PBEsol gives B20 nickel monosilicide (P2<sub>1</sub>3) (-1% biaxial strain in the (001) plane) a calculated band gap of 0.00 eV. In the lab, unstrained NiSi (Pnma) shows a band gap of 0 eV (metallic, no gap).
revPBE gives C3 Si5 (P3m1) a calculated band gap of 0.00 eV.
HSE06@PBE gives Ga5AlN6 (P3m1) a calculated band gap of 3.03 eV.
PBE+D3(BJ) gives S2 Se2 Ta1 W1 (C2/m) a calculated band gap of 0.00 eV.
LAK gives B4 In4 N12 Sc1 Y3 (P3m1) a calculated band gap of 0.62 eV.
HSE06 predicts that Mg1 O4 Sn1 Zn2 (P3m1) has a calculated band gap of 0.78 eV.
WC gives Al1 B1 Ba1 F2 O3 (P-62c) a calculated band gap of 6.29 eV. In the lab, it shows an optical gap of 7.52 eV (UV absorption edge).
LDA gives Se3 Sn2 Te1 (P3m1) (on the lattice of Mo2Se3Te) a calculated band gap of 0.00 eV.